Computed values

formula; symmetry; theory; volume [Å3/atom]; expt.
CuGeAsS; #160; HSE06+D3; 19.4; -
BiMg32Nb15O72; #143; r2SCAN; 10.8; -
orthorhombic SiAs2; -; r2SCAN+rVV10; 23.3; SiAs2 (Pa-3): volume 18.21 Å³/atom (diffraction)
SmMn6Ge6; #191; r2SCAN; 14.8; -
Li5Mg; Amm2; r2SCAN+rVV10; 20.8; -
Ruddlesden-Popper SrLa2Al2O7; -; r2SCAN; 12.1; -
MoO3; #189; r2SCAN+U; 44.9; MoO3 (Pnma): volume 12.69 Å³/atom (diffraction)
Pd8Si; #139; r2SCAN+rVV10; 14.3; -